Relaxed structures from a DFT study of Ag on Ta's site in Ta3N5 (Cmcm)

They can include metastable forms and reference structures, such as a clean host or a free molecule. Learned potentials proposed many of the starting structures, and made any amorphous part.

A periodic cell (1 Ag, 50 N and 29 Ta atoms, charge -2), relaxed in r2SCAN with forces of up to 0.22 eV/Å left:
80
Lattice="0 -10.2616 0 0 0 10.2984 -9.6807 -5.1308 0" pbc="T T T"
Ta -7.727 -11.626 0.624
Ta -3.857 -11.634 0.632
Ta -5.806 -6.5 0.633
Ta -1.927 -6.524 0.607
Ta -0.001 -1.382 0.653
N -9.67 -12.24 0.76
N -5.797 -12.219 0.751
N -7.746 -7.093 0.76
N -3.874 -7.104 0.752
N -1.935 -1.987 0.762
N -7.758 -9.773 1.24
N -3.884 -9.78 1.232
N -1.948 -4.685 1.234
N -5.801 -4.646 1.233
N -0.01 -9.797 1.283
Ta -9.677 -13.33 2.611
N -7.709 -12.657 2.558
Ta -7.762 -8.228 2.596
Ta -3.89 -8.235 2.582
N -1.954 -7.603 2.571
N -5.825 -7.535 2.571
Ta -5.801 -3.1 2.58
Ta -1.952 -3.139 2.581
N -0.011 -2.469 2.572
N -3.868 -2.434 2.551
N -9.503 -14.897 3.921
N -3.87 -9.766 3.923
N -7.673 -9.73 3.941
N -1.994 -4.662 3.931
N -5.787 -4.633 3.928
N -9.667 -12.062 4.23
N -5.777 -12.204 4.356
N -7.765 -7.061 4.4
N -3.902 -7.087 4.364
N -1.951 -1.981 4.351
Ta -7.747 -11.616 4.505
Ta -3.854 -11.604 4.553
Ta -1.907 -6.565 4.564
Ta -5.828 -6.488 4.551
Ta -0.031 -1.314 4.562
Ta -1.931 -3.797 5.734
Ta -7.744 -8.88 5.776
Ta -3.849 -8.852 5.766
Ta -5.781 -3.735 5.753
N -7.636 -13.233 5.871
N -5.801 -8.248 5.925
N -1.993 -8.198 5.896
N -3.858 -3.151 5.919
N -0.003 -3.249 5.939
Ag -9.359 -14.291 6.011
N -7.724 -10.702 6.396
N -3.847 -10.732 6.379
N -5.85 -5.582 6.39
N -1.91 -5.614 6.4
N -0.42 -0.716 6.374
Ta -7.718 -12.258 7.708
Ta -3.849 -12.278 7.734
Ta -1.909 -7.203 7.663
Ta -5.809 -7.146 7.736
N -9.63 -13 7.792
N -5.782 -12.945 7.752
N -7.743 -7.818 7.754
N -3.875 -7.83 7.762
N -1.958 -2.779 7.763
Ta -0.038 -2.075 7.759
N -7.721 -10.732 9.077
N -3.851 -10.746 9.075
N -9.633 -5.639 9.094
N -5.803 -5.611 9.079
N -1.929 -5.648 9.071
N -1.917 -8.325 9.54
N -7.724 -13.419 9.564
N -5.806 -8.291 9.552
N -3.868 -3.166 9.564
N -0.008 -3.197 9.578
Ta -9.66 -14.041 9.702
Ta -7.743 -8.888 9.694
Ta -3.863 -8.892 9.679
Ta -5.805 -3.759 9.686
Ta -1.951 -3.803 9.678

A periodic cell (1 Ag, 100 N and 59 Ta atoms, charge -3, atomic moments summing to 0.8 μB), relaxed in r2SCAN:
160
Lattice="5.8084 -5.1308 10.2984 5.8084 -5.1308 -10.2984 13.553 5.1308 0" pbc="T T T"
Ta 15.49 -1.369 -9.684
N 13.557 -1.971 -9.558
N 5.793 -4.652 -9.095
N 15.485 -2.431 -7.75
Ta 9.697 -3.112 -7.735
Ta 13.563 -3.116 -7.737
N 11.639 -2.429 -7.743
N 5.883 -4.686 -6.513
N 13.55 -4.652 -6.381
N 9.695 -4.644 -6.382
N 15.491 0.483 -6.384
N 9.721 -1.947 -5.961
N 13.567 -1.974 -5.923
N 17.403 -2.013 -5.947
N 21.271 -1.97 -5.889
Ta 9.657 -6.49 -5.76
Ta 7.738 -1.382 -5.769
Ta 11.632 -1.364 -5.773
Ta 15.499 -1.356 -5.758
Ta 19.321 -1.302 -5.769
Ta 17.419 -3.792 -4.552
Ta 13.562 -3.762 -4.541
Ta 9.696 -3.728 -4.544
Ta 15.526 1.403 -4.533
N 19.35 -3.323 -4.354
N 15.48 -3.161 -4.394
N 3.814 -3.055 -4.398
N 11.634 -3.142 -4.394
N 7.88 -2.973 -4.415
N 13.554 1.985 -4.393
Ag 6.096 -4.044 -4.264
N 9.641 -5.599 -3.923
N 13.545 -5.614 -3.928
N 18.93 -0.771 -3.942
N 11.629 -0.479 -3.923
N 15.521 -0.484 -3.927
N 7.728 -0.437 -3.903
N 11.613 -7.824 -2.577
Ta 13.554 -7.153 -2.575
Ta 9.673 -7.144 -2.583
N 17.384 -2.805 -2.552
N 13.562 -2.711 -2.571
N 21.296 -2.712 -2.571
Ta 3.903 -2.05 -2.628
Ta 19.315 -2.088 -2.584
Ta 7.751 -2.004 -2.6
Ta 11.624 -2.021 -2.568
Ta 15.493 -2.024 -2.584
N 11.62 2.415 -2.574
N 15.471 2.411 -2.553
Ta 13.563 3.103 -2.574
N 9.718 -2.716 -2.542
N 5.835 -2.578 -2.428
N 9.689 -5.619 -1.226
N 13.562 -5.616 -1.231
N 17.421 -5.628 -1.229
N 21.308 -5.614 -1.234
N 3.837 -0.491 -1.226
N 7.798 -0.479 -1.218
N 11.62 -0.491 -1.227
N 15.488 -0.489 -1.228
N 19.405 -0.499 -1.244
N 9.68 -8.294 -0.764
N 13.551 -8.294 -0.764
N 3.869 -3.182 -0.762
N 9.686 1.969 -0.767
N 13.546 1.962 -0.755
Ta 5.823 -3.758 -0.651
N 7.771 -3.167 -0.743
N 11.633 -3.162 -0.743
N 15.479 -3.157 -0.741
N 19.348 -3.199 -0.726
Ta 11.613 -8.899 -0.611
Ta 9.69 -3.77 -0.62
Ta 13.56 -3.771 -0.611
Ta 17.412 -3.776 -0.619
Ta 21.294 -3.761 -0.624
Ta 7.752 1.366 -0.624
Ta 11.62 1.362 -0.621
Ta 15.494 1.367 -0.624
Ta 9.687 -6.511 0.627
Ta 13.555 -6.51 0.623
Ta 17.426 -6.508 0.613
Ta 3.87 -1.375 0.595
Ta 7.753 -1.38 0.609
Ta 11.615 -1.384 0.622
Ta 15.486 -1.367 0.62
Ta 19.361 -1.364 0.603
Ta 13.551 3.76 0.617
N 11.623 -7.094 0.745
N 15.498 -7.108 0.742
N 21.293 -1.973 0.748
N 5.81 -1.971 0.754
N 9.684 -1.979 0.773
N 13.553 -1.966 0.77
N 17.421 -1.974 0.753
N 11.615 3.155 0.751
N 15.487 3.157 0.759
N 5.792 -4.652 1.225
N 9.691 -4.661 1.23
N 13.56 -4.654 1.227
N 17.405 -4.664 1.238
N 21.291 -4.654 1.222
N 3.887 0.474 1.219
N 7.744 0.479 1.223
N 11.604 0.47 1.216
N 15.481 0.482 1.229
Ta 11.625 -8.214 2.616
N 9.664 -7.578 2.558
N 13.589 -7.554 2.554
Ta 5.791 -3.115 2.564
Ta 9.666 -3.141 2.592
Ta 13.559 -3.117 2.586
Ta 17.428 -3.113 2.566
Ta 21.293 -3.113 2.573
N 11.613 -2.456 2.578
N 3.863 -2.427 2.579
N 7.736 -2.439 2.574
N 15.494 -2.425 2.573
N 19.352 -2.429 2.56
Ta 11.614 2.012 2.563
Ta 15.472 2.022 2.583
N 13.544 2.661 2.552
N 9.622 -4.651 3.936
N 5.799 -4.645 3.923
N 13.617 -4.618 3.93
N 17.451 -4.643 3.923
N 11.593 0.461 3.905
N 15.507 0.483 3.92
N 11.632 -6.937 4.226
N 5.796 -1.961 4.386
N 9.669 -1.962 4.379
N 17.429 -1.972 4.378
N 21.281 -1.965 4.357
N 13.556 -1.934 4.378
Ta 7.731 -1.372 4.528
Ta 11.606 -1.383 4.523
Ta 15.497 -1.367 4.53
Ta 19.366 -1.371 4.53
Ta 9.717 -6.56 4.572
Ta 9.675 -3.779 5.743
Ta 5.802 -3.76 5.764
Ta 13.562 -3.759 5.752
Ta 17.44 -3.759 5.765
Ta 15.476 1.367 5.767
N 7.739 -3.162 5.909
N 11.615 -3.168 5.9
N 15.499 -3.157 5.906
N 3.876 -3.149 5.909
N 9.721 -5.595 6.399
N 11.569 -0.507 6.367
N 15.54 -0.491 6.37
N 19.363 -0.479 6.374
N 9.675 -2.699 7.725
N 13.558 -2.681 7.724
Ta 11.612 -2.032 7.715
Ta 15.498 -2.02 7.718
N 19.366 -0.488 9.062
N 11.62 -3.181 9.526
Ta 9.679 -3.78 9.668

A periodic cell (1 Ag, 50 N and 29 Ta atoms, charge -3, atomic moments summing to 0.8 μB), relaxed in r2SCAN with forces of up to 0.13 eV/Å left:
80
Lattice="0 -10.2616 0 0 0 10.2984 -9.6807 -5.1308 0" pbc="T T T"
Ta -7.725 -11.63 0.613
Ta -3.848 -11.623 0.617
Ta -9.66 -6.479 0.581
Ta -5.791 -6.493 0.62
Ta -1.911 -6.495 0.612
N -9.666 -12.186 0.719
N -7.732 -7.079 0.746
N -3.864 -7.095 0.746
N -1.917 -1.947 0.745
N -5.783 -12.225 0.75
N -9.67 -14.873 1.123
N -7.744 -9.783 1.227
N -3.882 -9.769 1.221
N -5.772 -4.64 1.22
N -1.914 -4.65 1.228
N -7.706 -12.692 2.545
N -9.668 -7.595 2.513
N -5.805 -7.551 2.548
N -3.847 -2.409 2.549
Ta -9.677 -13.355 2.619
Ta -7.751 -8.254 2.572
Ta -3.878 -8.23 2.563
N -1.946 -7.566 2.552
Ta -5.793 -3.099 2.568
Ta -1.922 -3.12 2.571
N -9.658 -14.933 3.707
N -7.685 -9.774 3.91
N -3.868 -9.763 3.915
N -5.773 -4.633 3.914
N -1.963 -4.644 3.909
N -9.664 -12.069 4.243
N -7.737 -7.082 4.349
N -5.77 -12.219 4.354
N -3.88 -7.08 4.354
Ta -9.665 -6.375 4.431
N -1.915 -1.956 4.353
Ta -3.84 -11.613 4.528
Ta -5.805 -6.479 4.531
Ta -7.753 -11.674 4.562
Ta -1.896 -6.542 4.554
Ta -7.731 -8.884 5.715
Ta -1.916 -3.753 5.713
Ta -3.852 -8.857 5.757
Ta -5.797 -3.722 5.764
N -7.656 -13.32 5.918
N -9.662 -8.436 5.936
N -5.791 -8.251 5.893
N -1.99 -8.187 5.925
N -3.85 -3.119 5.896
N 0.001 -0.745 6.295
N -7.655 -10.707 6.367
N -3.826 -10.722 6.369
N -5.823 -5.593 6.368
N -1.984 -5.575 6.366
Ag -9.665 -14.146 6.483
N -5.735 -12.969 7.745
Ta -3.828 -12.268 7.713
Ta -7.698 -12.228 7.693
N -7.712 -7.87 7.737
Ta -9.655 -7.218 7.697
Ta -5.8 -7.139 7.718
Ta -1.93 -7.101 7.689
N -1.93 -2.737 7.738
N -3.908 -7.834 7.751
N -9.659 -12.523 7.951
N -9.652 -5.607 9.003
N -7.595 -10.719 9.081
N -3.849 -10.73 9.062
N -5.794 -5.601 9.063
N -2.046 -5.59 9.084
N -7.708 -13.423 9.521
N -1.935 -8.302 9.511
Ta -9.668 -13.998 9.642
N -9.665 -8.312 9.569
N -5.798 -8.267 9.56
N -3.851 -3.13 9.562
Ta -7.72 -8.885 9.678
Ta -3.866 -8.877 9.663
Ta -1.938 -3.755 9.674
Ta -5.79 -3.748 9.665

A periodic cell (1 Ag, 100 N and 59 Ta atoms, charge +3, atomic moments summing to 0.8 μB), relaxed in r2SCAN with forces of up to 0.34 eV/Å left:
160
Lattice="5.8084 -5.1308 10.2984 5.8084 -5.1308 -10.2984 13.553 5.1308 0" pbc="T T T"
Ta 15.497 -1.367 -9.691
N 13.56 -1.942 -9.542
N 5.803 -4.651 -9.076
Ta 9.673 -3.096 -7.698
Ta 13.524 -3.116 -7.741
N 11.61 -2.41 -7.74
N 15.475 -2.445 -7.741
N 5.82 -4.69 -6.386
N 13.553 -4.651 -6.383
N 9.723 -4.631 -6.37
N 15.57 0.477 -6.342
Ta 19.365 -1.454 -6.064
N 21.327 -1.923 -5.951
N 13.534 -1.978 -5.939
N 9.684 -1.936 -5.93
N 17.4 -1.937 -5.928
Ta 9.699 -6.468 -5.75
Ta 7.733 -1.352 -5.767
Ta 11.607 -1.355 -5.775
Ta 15.45 -1.383 -5.782
Ta 13.543 -3.761 -4.543
Ta 9.694 -3.736 -4.524
Ta 17.434 -3.688 -4.523
Ag 5.814 -3.637 -4.506
Ta 15.263 1.362 -4.486
N 15.497 -3.17 -4.394
N 7.84 -3.052 -4.389
N 11.629 -3.12 -4.399
N 19.366 -2.847 -4.389
N 13.477 1.92 -4.403
N 9.678 -5.6 -3.922
N 13.541 -5.607 -3.923
N 11.563 -0.462 -3.93
N 15.217 -0.533 -3.93
N 7.739 -0.433 -3.925
N 17.468 0.464 -3.813
N 18.232 -0.333 -3.527
N 15.588 2.445 -2.738
N 11.616 -7.831 -2.579
Ta 9.689 -7.126 -2.567
Ta 13.55 -7.128 -2.571
N 9.704 -2.67 -2.558
N 13.539 -2.741 -2.569
Ta 7.741 -1.985 -2.622
Ta 11.611 -1.997 -2.581
Ta 15.43 -2.048 -2.564
N 11.626 2.504 -2.59
Ta 13.551 3.156 -2.57
N 17.392 -2.732 -2.55
N 21.297 -2.666 -2.544
N 5.745 -2.549 -2.54
Ta 19.353 -2.094 -2.374
Ta 3.899 -1.794 -2.447
N 19.415 -0.465 -1.278
N 9.688 -5.593 -1.228
N 13.536 -5.604 -1.213
N 17.385 -5.591 -1.215
N 21.329 -5.581 -1.216
N 11.661 -0.452 -1.242
N 15.553 -0.484 -1.244
N 3.868 -0.413 -1.173
N 7.764 -0.443 -1.24
N 9.697 -8.274 -0.754
N 13.552 -8.264 -0.753
N 7.734 -3.135 -0.798
N 9.695 1.998 -0.783
N 13.6 1.991 -0.817
N 19.356 -3.186 -0.749
N 3.864 -3.132 -0.742
N 11.611 -3.128 -0.749
N 15.462 -3.147 -0.726
Ta 11.636 -8.854 -0.597
Ta 13.521 -3.759 -0.605
Ta 17.366 -3.767 -0.59
Ta 5.814 -3.706 -0.63
Ta 9.675 -3.73 -0.639
Ta 21.353 -3.748 -0.584
Ta 7.749 1.403 -0.64
Ta 11.632 1.397 -0.649
Ta 15.527 1.351 -0.616
Ta 9.682 -6.459 0.61
Ta 13.53 -6.475 0.642
Ta 17.435 -6.482 0.637
Ta 15.496 -1.376 0.621
Ta 7.745 -1.329 0.579
Ta 11.63 -1.348 0.599
Ta 13.562 3.781 0.562
N 5.813 -1.968 0.74
N 9.678 -1.934 0.732
Ta 3.874 -1.35 0.686
Ta 19.381 -1.352 0.675
N 11.635 3.174 0.747
N 11.607 -7.097 0.771
N 15.481 -7.089 0.765
N 17.444 -1.954 0.77
N 21.303 -1.962 0.761
N 13.558 -1.941 0.765
N 15.492 3.182 0.773
N 5.823 -4.63 1.198
N 9.677 -4.608 1.219
N 13.521 -4.627 1.24
N 17.416 -4.631 1.245
N 21.309 -4.646 1.244
N 3.874 0.505 1.245
N 7.72 0.505 1.207
N 11.603 0.509 1.199
N 15.507 0.497 1.204
Ta 9.685 -3.041 2.531
Ta 11.55 1.997 2.547
N 13.556 2.696 2.541
Ta 11.617 -8.257 2.609
N 13.543 -7.552 2.585
N 9.667 -7.549 2.552
Ta 5.854 -3.099 2.569
Ta 13.541 -3.077 2.585
Ta 17.415 -3.08 2.589
Ta 21.328 -3.143 2.602
N 3.903 -2.433 2.558
N 7.75 -2.384 2.567
N 11.615 -2.375 2.569
N 15.492 -2.395 2.582
N 19.394 -2.398 2.583
Ta 15.56 2.013 2.551
N 5.871 -4.643 3.905
N 9.648 -4.567 3.883
N 13.552 -4.607 3.93
N 17.4 -4.617 3.925
N 11.604 0.517 3.926
N 15.483 0.537 3.93
N 11.571 -6.997 4.326
Ta 9.686 -6.37 4.359
N 5.813 -1.988 4.391
N 9.684 -1.991 4.422
N 13.546 -1.917 4.381
N 17.433 -1.915 4.39
N 21.359 -2.049 4.499
Ta 7.749 -1.36 4.534
Ta 11.623 -1.324 4.545
Ta 15.478 -1.313 4.539
Ta 19.377 -1.341 4.507
Ta 17.333 -3.761 5.757
Ta 5.814 -3.744 5.775
Ta 9.678 -3.73 5.798
Ta 13.533 -3.73 5.756
Ta 15.479 1.45 5.771
N 3.859 -3.15 5.916
N 7.744 -3.164 5.921
N 11.608 -3.132 5.919
N 15.461 -3.094 5.909
N 9.688 -5.693 6.269
N 19.357 -0.487 6.345
N 11.685 -0.426 6.377
N 15.419 -0.407 6.376
N 9.678 -2.697 7.723
N 13.548 -2.642 7.729
Ta 11.626 -1.973 7.721
Ta 15.48 -1.957 7.721
N 19.4 -0.455 9.047
N 11.619 -3.122 9.537
Ta 9.687 -3.655 9.741

The host's own cell (Ta3N5), relaxed in HSE06 with the lattice held:
{"group": "Cmcm", "cell": {"a": 3.872, "b": 10.262, "c": 10.298}, "sites": [["N", "4c", 0, 0.2372, 0.25], ["N", "8f", 0, 0.0468, 0.6182], ["N", "8f", 0, 0.3071, 0.5744], ["Ta", "4c", 0, 0.1963, 0.75], ["Ta", "8f", 0, 0.1336, 0.0597]]}

A periodic cell (1 Ag, 50 N and 29 Ta atoms, charge +3, net moment 1 μB), relaxed in HSE06 with forces of up to 0.51 eV/Å left:
80
Lattice="0 -10.2616 0 0 0 10.2984 -9.6807 -5.1308 0" pbc="T T T"
Ta -7.731 -11.632 0.585
Ta -3.875 -11.635 0.588
Ta -9.609 -6.477 0.603
Ta -5.746 -6.482 0.597
N -5.806 -12.248 0.737
N -7.688 -7.102 0.743
Ta -1.929 -6.518 0.674
N -1.898 -1.974 0.719
N -9.664 -12.254 0.752
N -3.844 -7.12 0.767
N -9.667 -14.915 1.175
N -7.673 -9.775 1.195
N -3.846 -9.788 1.201
N -5.821 -4.651 1.194
N -1.991 -4.64 1.226
Ta -7.62 -8.262 2.53
N -1.924 -7.558 2.54
N -9.648 -7.533 2.505
Ta -5.822 -3.116 2.547
Ta -2.004 -3.087 2.515
N -3.871 -2.429 2.526
Ta -9.655 -13.392 2.607
N -7.739 -12.7 2.562
Ta -3.824 -8.297 2.603
N -5.735 -7.592 2.575
N -9.632 -14.964 3.908
N -3.794 -9.795 3.941
N -7.721 -9.739 3.926
N -5.699 -4.652 3.896
N -1.888 -4.563 3.888
Ta -9.63 -6.588 4.208
N -5.795 -12.245 4.329
N -7.686 -7.061 4.323
N -0.021 -6.996 4.271
Ta -1.887 -6.353 4.377
N -1.936 -1.99 4.371
Ta -7.747 -11.623 4.508
Ta -3.891 -11.64 4.518
N -3.78 -7.192 4.48
Ta -5.752 -6.463 4.497
Ta -7.826 -8.852 5.721
Ta -5.775 -3.754 5.748
Ag -9.583 -13.93 5.79
Ta -4.109 -8.894 5.792
Ta -1.921 -3.672 5.787
N -7.598 -13.279 5.888
N -5.885 -8.352 5.899
N -9.673 -7.97 5.901
N -3.832 -3.16 5.901
N -4.088 -10.789 6.349
N -7.888 -10.678 6.349
N -1.876 -5.662 6.258
N -5.822 -5.634 6.323
N -1.79 -9.787 6.452
N -1.214 -10.65 6.822
N -3.748 -7.813 7.525
N -5.786 -12.983 7.728
Ta -3.917 -12.293 7.716
Ta -7.76 -12.236 7.659
N -7.702 -7.759 7.738
N -0.038 -7.684 7.739
Ta -5.774 -7.096 7.737
N -1.942 -2.783 7.741
Ta -1.883 -6.92 7.828
Ta -9.639 -7.229 7.916
N -9.593 -5.6 9.005
N -7.665 -10.725 9.062
N -3.796 -10.749 9.057
N -5.742 -5.607 9.061
N -1.898 -5.563 9.117
N -7.748 -13.388 9.49
N -9.637 -8.316 9.525
N -5.718 -8.284 9.475
N -1.923 -8.251 9.536
N -3.88 -3.151 9.555
Ta -9.666 -13.958 9.686
Ta -7.631 -8.899 9.663
Ta -3.807 -8.913 9.704
Ta -5.827 -3.734 9.665
Ta -1.982 -3.697 9.722

A periodic cell (1 Ag, 50 N and 29 Ta atoms, charge +1, net moment 1 μB), relaxed in HSE06 with forces of up to 0.43 eV/Å left:
80
Lattice="0 -10.2616 0 0 0 10.2984 -9.6807 -5.1308 0" pbc="T T T"
Ta -7.741 -11.623 0.598
Ta -3.872 -11.641 0.603
Ta -9.613 -6.46 0.582
Ta -5.755 -6.485 0.606
N -9.67 -12.214 0.741
N -5.805 -12.243 0.747
N -7.701 -7.095 0.748
Ta -1.922 -6.516 0.689
N -1.892 -1.96 0.718
N -3.858 -7.117 0.786
N -9.671 -14.893 1.116
N -7.729 -9.76 1.207
N -3.865 -9.787 1.208
N -5.809 -4.655 1.206
N -1.952 -4.631 1.231
N -1.937 -7.576 2.542
N -9.655 -7.502 2.539
Ta -5.817 -3.119 2.547
Ta -1.962 -3.074 2.528
N -3.855 -2.419 2.518
Ta -9.658 -13.415 2.602
N -7.729 -12.72 2.553
Ta -3.848 -8.293 2.616
Ta -7.674 -8.249 2.566
N -5.765 -7.585 2.597
N -9.668 -14.991 3.764
N -3.791 -9.808 3.941
N -7.677 -9.737 3.935
N -5.71 -4.663 3.908
N -1.933 -4.579 3.881
N -0.004 -6.904 4.202
N -5.782 -12.26 4.316
Ta -9.665 -6.505 4.303
N -7.716 -7.04 4.376
Ta -1.893 -6.365 4.377
N -1.948 -2.039 4.378
Ta -3.884 -11.653 4.513
Ta -7.745 -11.645 4.546
N -3.786 -7.198 4.477
Ta -5.758 -6.474 4.519
Ta -7.808 -8.863 5.731
Ta -4.044 -8.925 5.821
Ag -0.044 -8.598 5.758
Ta -5.784 -3.736 5.751
Ta -1.917 -3.71 5.787
N -7.593 -13.263 5.908
N -5.84 -8.362 5.913
N -3.841 -3.165 5.912
N 0 -3.007 5.936
N -4.118 -10.81 6.348
N -1.897 -5.69 6.26
N -5.812 -5.629 6.339
N -7.856 -10.684 6.364
N -0.934 -0.494 6.407
N -1.738 -9.915 6.462
N -3.756 -7.828 7.558
Ta -3.903 -12.292 7.723
Ta -7.751 -12.244 7.669
N -7.703 -7.744 7.726
Ta -5.769 -7.104 7.73
N -1.954 -2.779 7.742
N -5.769 -13.003 7.755
N -0.031 -7.575 7.853
Ta -9.663 -7.209 7.852
Ta -1.885 -6.935 7.857
N -9.601 -5.586 8.975
N -7.629 -10.715 9.074
N -3.81 -10.745 9.063
N -5.739 -5.609 9.069
N -1.945 -5.557 9.127
N -7.735 -13.388 9.507
N -9.643 -8.292 9.508
N -5.735 -8.279 9.488
Ta -9.671 -13.965 9.63
N -1.942 -8.249 9.563
N -3.87 -3.143 9.575
Ta -7.655 -8.888 9.673
Ta -3.822 -8.912 9.707
Ta -5.819 -3.737 9.666
Ta -1.966 -3.689 9.724

A periodic cell (1 Ag, 50 N and 29 Ta atoms, charge -1, net moment 1 μB), relaxed in HSE06:
80
Lattice="0 -10.2616 0 0 0 10.2984 -9.6807 -5.1308 0" pbc="T T T"
Ta -7.731 -11.635 0.608
Ta -3.859 -11.638 0.619
Ta -9.675 -6.504 0.613
Ta -5.812 -6.509 0.62
Ta -1.938 -6.505 0.611
N 0 -7.099 0.735
N -5.8 -12.244 0.766
N -7.748 -7.105 0.769
N -3.879 -7.112 0.764
N -1.933 -1.976 0.77
N -7.75 -9.79 1.218
N -3.883 -9.787 1.221
N -0.004 -9.778 1.21
N -5.803 -4.656 1.222
N -1.936 -4.658 1.218
Ta -0.011 -8.237 2.541
N -0.001 -2.481 2.545
N -7.742 -12.682 2.574
Ta -7.767 -8.276 2.571
Ta -3.891 -8.252 2.563
N -5.815 -7.587 2.566
N -1.941 -7.55 2.57
Ta -5.813 -3.12 2.569
Ta -1.933 -3.141 2.571
N -3.867 -2.451 2.57
N -0.003 -9.861 3.716
N -7.769 -9.808 3.94
N -3.865 -9.788 3.931
N -5.812 -4.655 3.932
N -1.911 -4.677 3.938
N -5.787 -12.24 4.367
N -0.002 -7.161 4.404
N -7.747 -7.123 4.366
N -3.896 -7.109 4.364
N -1.931 -1.995 4.371
Ta -3.849 -11.645 4.53
Ta -9.675 -6.498 4.55
Ta -5.824 -6.509 4.532
Ta -7.714 -11.679 4.567
Ta -1.966 -6.544 4.567
Ag -0.004 -8.871 5.675
Ta -7.752 -8.909 5.753
Ta -3.895 -8.907 5.761
Ta -5.785 -3.771 5.773
Ta -1.922 -3.775 5.753
N -7.649 -13.368 5.935
N -9.673 -8.319 5.918
N -5.821 -8.28 5.915
N -2.03 -8.232 5.943
N -3.849 -3.15 5.912
N -9.675 -5.682 6.317
N -3.87 -10.755 6.366
N -7.704 -10.743 6.381
N -5.802 -5.624 6.366
N -1.968 -5.61 6.379
N -5.774 -12.973 7.742
Ta -7.731 -12.287 7.716
Ta -3.848 -12.281 7.725
N -7.743 -7.839 7.739
N -3.9 -7.843 7.748
Ta -5.805 -7.151 7.728
Ta -1.921 -7.156 7.723
Ta -9.67 -7.117 7.719
N -1.925 -2.699 7.732
N -9.675 -12.838 7.848
N -7.715 -10.738 9.083
N -3.864 -10.747 9.082
N -9.674 -5.599 9.069
N -5.803 -5.617 9.082
N -1.957 -5.608 9.083
N -7.722 -13.423 9.544
N -1.951 -8.294 9.543
N -3.857 -3.154 9.547
N 0.001 -3.141 9.54
Ta -0.001 -8.865 9.649
N -5.817 -8.285 9.552
Ta -7.75 -8.89 9.669
Ta -3.885 -8.891 9.674
Ta -5.8 -3.762 9.678
Ta -1.935 -3.763 9.675

A periodic cell (1 Ag, 50 N and 29 Ta atoms, charge -3, net moment 1 μB), relaxed in HSE06:
80
Lattice="0 -10.2616 0 0 0 10.2984 -9.6807 -5.1308 0" pbc="T T T"
Ta -7.736 -11.639 0.611
Ta -3.859 -11.633 0.63
Ta -9.677 -6.491 0.593
Ta -5.815 -6.504 0.633
Ta -1.935 -6.51 0.615
N -0.001 -7.09 0.741
N -5.799 -12.237 0.764
N -7.754 -7.097 0.772
N -3.884 -7.107 0.763
N -1.931 -1.966 0.772
N 0 -9.771 1.148
N -7.751 -9.795 1.232
N -3.9 -9.782 1.231
N -5.79 -4.651 1.228
N -1.941 -4.665 1.23
N -0.006 -2.523 2.542
N -7.727 -12.704 2.561
Ta -7.773 -8.271 2.582
Ta -3.902 -8.243 2.574
Ta -0.016 -8.24 2.57
N -5.825 -7.564 2.559
N -1.961 -7.578 2.563
Ta -5.81 -3.111 2.579
Ta -1.939 -3.139 2.581
N -3.864 -2.427 2.561
N -0.004 -9.897 3.639
N -7.701 -9.792 3.941
N -3.877 -9.77 3.938
N -1.981 -4.662 3.937
N -5.801 -4.637 3.935
N -3.907 -7.086 4.35
N -0.001 -7.019 4.275
N -5.777 -12.223 4.353
N -7.748 -7.104 4.362
N -1.935 -1.979 4.367
Ta -3.85 -11.621 4.545
Ta -9.677 -6.454 4.506
Ta -5.828 -6.485 4.548
Ta -7.747 -11.68 4.569
Ta -1.936 -6.548 4.573
Ag -0.003 -8.994 5.689
Ta -7.749 -8.905 5.745
Ta -1.923 -3.775 5.74
Ta -3.884 -8.854 5.772
Ta -5.791 -3.723 5.775
N -7.602 -13.288 5.946
N -9.676 -8.417 5.926
N -5.818 -8.247 5.918
N -3.851 -3.119 5.919
N -2.077 -8.153 5.953
N -9.671 -5.826 6.334
N -7.719 -10.723 6.388
N -3.852 -10.729 6.375
N -5.823 -5.599 6.376
N -1.945 -5.593 6.388
Ta -7.738 -12.283 7.704
Ta -3.845 -12.267 7.728
Ta -9.669 -7.18 7.701
Ta -1.912 -7.151 7.711
Ta -5.812 -7.137 7.733
N -1.934 -2.727 7.747
N -5.749 -12.967 7.772
N -7.732 -7.866 7.751
N -3.922 -7.838 7.782
N -9.673 -12.758 7.912
N -9.674 -5.624 9.046
N -7.681 -10.737 9.093
N -3.865 -10.737 9.086
N -5.805 -5.606 9.087
N -1.99 -5.606 9.097
N -7.716 -13.427 9.544
N -1.957 -8.302 9.541
Ta -0.003 -8.878 9.629
N -9.678 -8.311 9.573
N -5.824 -8.271 9.57
N -3.852 -3.138 9.568
Ta -7.749 -8.899 9.685
Ta -3.892 -8.882 9.679
Ta -5.795 -3.751 9.68
Ta -1.937 -3.766 9.683
